First-principles data

(0001)-oriented α-Al2O3 with its surface hydroxylated to 15.3 bridging OH per nm², Cl atom (in ClHSi; bonded to Si) of the adsorbed product of the step O-H* + O-SiHCl2* → (O)2SiHCl* + HCl (earlier: SiHCl3 binds at O-H and loses Cl as HCl), surface concentration Γ = 0.73 nm⁻² by r²SCAN ΔSCF on r²SCAN+rVV10 geometries (remark: not checked against measurements; the product may have lower forms) => Cl 2p3/2 BE shift (reference: Cl attached to Si in SiHCl3 vapor) -3.07 eV, initial-state contribution to the Cl 2p3/2 core-level shift relative to Cl bonded to Si in gas-phase SiHCl3 -2.13 eV, Cl 2p3/2 final-state shift (screening part only) vs. Si-bonded Cl in SiHCl3(g) -0.94 eV
bare Ru(0001), N atom (in NH; bonded to H, and to 3 Ru of the surface) of the adsorbed product of the step NH2* → NH* + H* (earlier: NH2 is adsorbed alone), coverage 0.99 per nm² by r²SCAN ΔSCF on r²SCAN+rVV10 geometries (remark: the product may have lower forms) => N 1s core-level binding energy relative to E_F (calibrated against one experimental peak) 397.60 eV
cubic scandium trialuminide (Al3Sc) (Pm-3m, cubic) by optB86b-vdW on r²SCAN geometries => E_form -0.48 eV atom⁻¹; vs experiment: formation enthalpy = -174 kJ/mol (L12 ordered cubic, 300 K)
Si(110) covered by a monolayer of hydrogen (one atom bound to each uppermost Si), reaction Si-H* + SiCl4 → Si-Cl* + SiHCl3, at a gas pressure of 10 Pa, in a 1.25 nm² simulation cell by transition-state theory on optB88-vdW//r²SCAN+rVV10 (remark: r2SCAN+rVV10 missed its lab check on sticking probabilities) => log10 of the net rate per site in s⁻¹ at 150 °C, ignoring competing reactions -17.9, log10 of the net rate per site in s⁻¹ at 250 °C, ignoring competing reactions -14.4, log10 of the net rate per site in s⁻¹ at 350 °C, ignoring competing reactions -12.0, log10 of the net rate per site in s⁻¹ at 450 °C, ignoring competing reactions -10.3
AlH(CH3)Br_ads → AlH(CH3)_ads + Br_ads on aluminum-terminated Al3Ta(110) by rev-vdW-DF2 (remark: this method puts whole depositions too far uphill) => energy change of the surface reaction, each species adsorbed on its own 0.39 eV
(001) CuCl2, reaction Cu* + Cl* + C2H6(g) → Cu(C2H5)* + HCl(g) at a top Cu atom (originally bonded to 4 Cl), 1.67 nm^2 surface supercell by r²SCAN+rVV10 (remark: not checked against measurements; a lower magnetic state may exist; a state may be metastable; an electron also moves, which the equation doesn't show; its electronic state is in doubt) => reaction energy of ligand uptake 1.46 eV
gaseous AlH2(MeCp) by ωB97X-D3(BJ) => total dipole moment 2.04 D
Se-substitutional B in freestanding ML 1T-PtSe2 by rev-vdW-DF2 (remark: depends on the cell's size; not checked against measurements) => formation energy when neutral (from α-B and solid Se) 2.14 eV
the gas-phase reaction BMe2(NHEt) → BMe2 + NHEt by a collision-limit estimate on CCSD(T)//PBE0-D3(BJ) (remark: not checked against measurements) => log10 k_∞ (s⁻¹), upper bound, 200 °C -40.5, log10 k_∞ (s⁻¹), upper bound, 300 °C -29.9, log10 k_∞ (s⁻¹), upper bound, 400 °C -22.5
Si3Ge (P-4m2) doped with nitrogen to 7.5×10²⁰ cm⁻³ (6.25% of the germanium sites), ordered alloy, periodic array of neutral dopants, at the undoped r2SCAN lattice, site symmetry m, no spin-orbit coupling by HSE06 on r²SCAN geometries (remark: not checked against measurements; another form is close in energy, and other methods may prefer it) => energy of the conduction valley at 0.33 of the way from Γ to Z relative to the band edge (undoped host) 0.179 eV, change on doping in the energy of the conduction valley at 0.33 of the way from Γ to Z relative to the band edge -0.037 eV
amorphous Ga-Zn-O with Ga:Zn = 5:1, O atom (bonded to 2 Ga and 1 Zn; 2.75 Å from the defect) at an O vacancy holding two H (charge 0; as two H on metals; the missing O was bonded to 2 Ga and 2 Zn; nearest metals Zn at 1.8 Å, Ga at 2.0 Å, Ga at 2.1 Å, Zn at 2.3 Å and Ga at 3.3 Å) by r²SCAN (remark: such values missed their lab check; a learned potential made the glass) => nuclear quadrupole coupling constant C_Q of ¹⁷O 5.95 MHz, EFG asymmetry parameter η 0.45
gas-phase dissociative ionization e⁻ + SnEtCl → SnCl + C2H5⁺ + 2 e⁻ by CCSD(T)//ωB97X-D3(BJ) (remark: not checked against measurements) => thermodynamic energy threshold E_thr at 0 K 10.29 eV